Simulation summary

## cubic SrSnO3 (space group Pm-3m), at 2.5 GPa
HSE06@PBE results
calculated band gap: 3.33 eV
experiment: SrSnO3 (orthorhombic perovskite, Pnma) at ambient pressure: band gap = 4.27 eV (indirect)

## Pt3S2Se4 (space group C2/m), -2.4% biaxial strain in the (001) plane, other dimensions held
PBE0 results
calculated band gap: 0.64 eV

## W2MoO9 (space group P-3m1)
GGA-PBE results
calculated band gap: 0.38 eV

## ZrS2 (space group P-3m1)
HSEsol results
calculated band gap: 1.36 eV
experiment: band gap = 1.7 eV

## In3GaSe3S (space group P3m1), +2.4% biaxial strain in the (0001) plane
GW (G0W0@PBEsol) results
calculated band gap: 0.28 eV

## Sn2LaTaO6 (space group Pmm2)
GGA-PBE results
calculated band gap: 1.06 eV

## SiGe (space group Pmm2), +3% biaxial strain in the (001) plane, other dimensions held
DFT-LDA results
calculated band gap: 0.23 eV
experiment: Si0.5Ge0.5 (alloy, amorphous): optical gap = 1.45 eV (film, hydrogenated a-Si,Ge:H, about 50 at.% Ge, glow discharge, Tauc plot)

## Cd4Hg2SeS5 (space group P3m1), +4.5% biaxial strain in the (11-20) plane
HSEsol results
remark: doubtful: the step to a band edge, which was taken from another method's bands, may not hold here
calculated band gap: 0.52 eV

## YAl3N4 (space group P-43m), at 4 GPa
HSE06@PBE results
calculated band gap: 3.78 eV

## ZrSi2O6 (space group C222)
GGA-PBE results
calculated band gap: 5.05 eV

## YTaO4 (space group Cmmm), on the lattice of ScTaO4
HSE results
calculated band gap: 4.16 eV
experiment: unstrained YTaO4 (phase not stated): optical gap = 5.0 eV (luminescence excitation spectrum)

## Ag4Bi (space group Ccce), at 0.5 GPa
r²SCAN+rVV10 results
calculated band gap: 0.00 eV

## FeCo2Pt (space group Cm), +0.75% uniaxial strain along [001]
GGA-PBE results
calculated band gap: 0.00 eV

## Ni2GeSi (space group Pmc21), -3.6% uniaxial strain along [100]
GGA-PBEsol results
calculated band gap: 0.00 eV

## 3C-SiC (space group F-43m)
DFT-LDA results
calculated band gap: 1.30 eV
experiment: band gap = 2.2 eV (3C, 298 K)

## InAlO3 (space group R3c), +1% biaxial strain in the (10-10) plane, other dimensions held
GW (G0W0@PBEsol) results
calculated band gap: 3.72 eV

## Ti4SSe7, free-standing 2D crystal
r²SCAN results
calculated band gap: 0.00 eV

## RbLiTa2O6 (space group Amm2), -1% biaxial strain in the (001) plane
HSE06@PBE results
calculated band gap: 4.32 eV

## GaAlNSb (space group R3m)
PBE+D3 results
calculated band gap: 0.00 eV

## Zn2SnGeO6 (space group R3)
HSEsol results
calculated band gap: 2.81 eV

## cubic perovskite PbHfO3
revPBE results
calculated band gap: 2.53 eV
experiment: PbHfO3 (perovskite, Pbam): band gap = 3.4 eV (optical measurement)

## cubic perovskite NaTaO3, at 4 GPa
DFT-LDA results
calculated band gap: 2.25 eV
experiment: NaTaO3 (perovskite, Pnma) at ambient pressure: band gap = 4.0 eV (powder, diffuse reflectance)

## ilmenite NaSbO3
DFT-LDA results
calculated band gap: 2.73 eV
experiment: band gap = 3.6 eV (ilmenite)

## NbTa3 (space group P2/m), on the lattice of NbMo3
DFT-LDA results
calculated band gap: 0.00 eV

## Sn3SiO8 (space group P2), on the lattice of Sn3GeO8
mBJ results
calculated band gap: 2.63 eV

## Ta4VN5 (space group P-6m2), +1.6% biaxial strain in the (0001) plane
GGA-PBEsol results
calculated band gap: 0.00 eV

## CuGaW2O8 (space group C2/c), +1% biaxial strain in the (100) plane
WC results
calculated band gap: 0.80 eV

## Ti2SiGe (space group P-6m2), -2.4% biaxial strain in the (0001) plane, other dimensions held
r²SCAN results
calculated band gap: 0.00 eV

## PbZrO3 (space group Amm2)
GLLB-SC results
calculated band gap: 4.77 eV

## In4TeSe2S (space group P3m1)
HSEsol results
calculated band gap: 0.82 eV

## YSn2 (space group Fd-3m)
rSCAN results
calculated band gap: 0.00 eV

## Ga3PAs2 (space group Imm2), +2.25% shear strain between [010] and [100]
HSE06@PBE results
calculated band gap: 1.66 eV